Within DFT (PBEsol), TiSn3S8 [No. 166] is found to have a formation enthalpy of -0.60 eV atom⁻¹.
Within DFT (r2SCAN), MgZnO2 [No. 160] (under biaxial strain of +2.4% in the (0001) plane) is found to have a unit-cell edge length a of 3.305 Å, a cell length c of 15.44 Å, a density of 4.150 g/cm³, a mean nearest-neighbor separation of 1.979 Å, a shortest Zn–X distance (X in the first shell) of 1.977 Å and a first-shell Zn bond distance (max.) of 2.006 Å.
In experiments on Ni (Fm-3m), the ordered moment is 0.62 μB (for Ni, neutron scattering). Within WC, hcp Ni is found to have an electronic DOS in a window of about ±0.2 eV centered on the Fermi energy of 2.045 states/eV per atom, a spin polarization around the Fermi energy of -83.22 % and a largest local magnetic moment (spin contribution) of 0.681 μB.
Within GLLB-SC, Sr2ZrTiO6 [No. 25] (at 8 GPa) (remark: doubtful) is found to have a directionally averaged hole effective mass (harmonic mean) of 1.565 m_0.
Within DFT (PBE), In2GaP2As [Imm2] is found to have a mean atomic volume of 25.5 Å^3/atom.
Within r2SCAN+D3(BJ), Ti3ReS8 [No. 25] is found to have an electronic DOS in a window of about ±0.4 eV centered on the Fermi energy of 0.280 states/eV per atom.
Within DFT (PBE), MnFe2Ge [No. 166] (under biaxial strain of -1.5% in the (0001) plane) (remark: doubtful) is found to have a calculated bandgap of 0.00 eV.
WMo [Cmmm] (+2% biaxial strain in the (010) plane, other dimensions held) was studied in EAM (force field) (remark: without LO-TO splitting), where its highest phonon wavenumber at q = 0 (without LO–TO splitting) equals 245 1/cm.
Experimentally, CsGd2Ag3Se5 (Cmcm) has a = 4.294, b = 15.424, c = 17.501 Å (diffraction, on the paper's own axes). CsGd2Ag3Se5 [Cmcm] was studied in PBE+U, where its unit-cell edge length a equals 4.358 Å, its b-axis lattice constant equals 15.62 Å and its cell length c equals 17.74 Å.
Measurements on YTaO4 (phase not stated) at ambient pressure find an optical gap of 5.2 eV (luminescence excitation spectrum). YTaO4 [No. 65] (at 7.5 GPa) was studied in DFT (PBE), where its calculated bandgap equals 2.76 eV.
Experiment gives unstrained K2O (Fm-3m) a volume of 22.22 Å³/atom (diffraction). antifluorite K2O [No. 225] (uniaxially strained by -0.8% along [111]) was studied in PET-OMAD-S (machine-learned potential), where its mean atomic volume equals 21.1 Å^3/atom.
Within WC, PtAgCuAl [Pmmm] (+3.6% uniaxial strain along [001]) is found to have an electronic DOS in a window of about ±0.2 eV centered on the Fermi energy of 0.377 states/eV per atom.
AlB3N4 [No. 44] (at 0.5 GPa) was studied in PBE+D3(BJ), where its mean atomic volume equals 10.1 Å^3/atom.
CuIn4 [No. 139] (uniaxially strained by +3% along [100]) was studied in DFT (PBE), where its electronic DOS in a window of about ±0.2 eV centered on the Fermi energy equals 0.402 states/eV per atom, its ΔE vs. the undeformed cell equals 2.358 meV/atom and its uniaxial normal stress (compression negative) equals 1.171 GPa.
Within HSE06@PBE, a two-dimensional structure of PtSSe is found to have a calculated min. direct gap of 2.261 eV.
InGa4AlN6 [No. 156] was studied in DFT (PBEsol), where its mean atomic volume equals 11.9 Å^3/atom.
BaYAu2O5 [No. 123] was studied in MACE-MPA-0 (machine-learned potential), where its lowest optical phonon frequency at Γ (imaginary shown as negative) equals 34.55 1/cm.
CsLuC2O6 [No. 15] (uniaxially strained by +2% along [100]) was studied in PET-OMat-S (machine-learned potential), where its mean atomic volume equals 15.9 Å^3/atom.
La3TiAl2O9 [No. 65] (under biaxial strain of +0.8% in the (001) plane) was studied in DFT (PBEsol), where its mean atomic volume equals 11.3 Å^3/atom.
Within DFT (r2SCAN), ScAlSi2O7 [No. 5] is found to have a transverse sound velocity vt of the polycrystalline aggregate of 4.854 km/s and an elastic Debye temperature θD of 739.3 K.
As measured, unstrained Ge2SSe (alloy, Pnma) has a band gap of 1.28 eV (optical absorption). Ge2SSe [No. 11] (uniaxially strained by +1.5% along [010]) was studied in GW (G0W0@PBE), where its calculated bandgap equals 1.22 eV.
Within DFT (PBE), NbMn2Al [Fm-3m] is found to have a formation enthalpy of -0.29 eV atom⁻¹.
Within DFT (PBEsol), ScLaSi2O7 [No. 5] (same cell size and shape as ScInSi2O7) is found to have a calculated min. direct gap of 5.141 eV.
When CaH2 (Pnma) is measured, the volume is 11.98 Å³/atom (diffraction). Within vdW-DF-C09, CaH2 [No. 225] is found to have a mean atomic volume of 13.0 Å^3/atom.
Ti2Ag [No. 139] (uniaxially strained by +1.5% along [110]) was studied in DFT (LDA), where its lowest optical phonon frequency at Γ (imaginary shown as negative) equals 131.6 1/cm.
Experiment gives InTe (I4/mcm) a band gap of 0.22 eV (polycrystal, optical absorption). Within r2SCAN+D3(BJ), InTe [R3m] is found to have a calculated min. direct gap of 0.602 eV.
In experiments on TaVO5 (Pnma) at ambient pressure, the volume is 16.19 Å³/atom (diffraction). TaVO5 [P21/m] (at 1.5 GPa) was studied in DFT (r2SCAN), where its mean atomic volume equals 12.8 Å^3/atom.
Within EAM (force field), β-CoAl (under biaxial strain of -1% in the (001) plane) is found to have a ΔE vs. the undeformed cell of 0.175 meV/atom and a direction-averaged in-plane stress σip (positive for tension) of -0.006 GPa.
Ti5CN4 [No. 12] (strained +0.75% in shear between [001] and [010]) was studied in DFT (r2SCAN), where its calculated bandgap equals 0.00 eV.
Measurements on AlSb (F-43m) find a volume of 28.86 Å³/atom (diffraction). Within DFT (PBEsol), AlSb [No. 166] is found to have a mean atomic volume of 22.4 Å^3/atom.
Within DFT (PBEsol), HfWO5 [No. 107] (remark: without LO-TO splitting) is found to have a highest phonon wavenumber at q = 0 (without LO–TO splitting) of 1032 1/cm.
Within DFT (PBEsol), Sn2C3Si3 [No. 156] is found to have a density of 4.845 g/cm³, a mean nearest-neighbor separation of 1.995 Å, a unit-cell edge length a of 3.206 Å, a cell length c of 13.77 Å and a mean C-site bond distance (CN = 4) of 2.014 Å.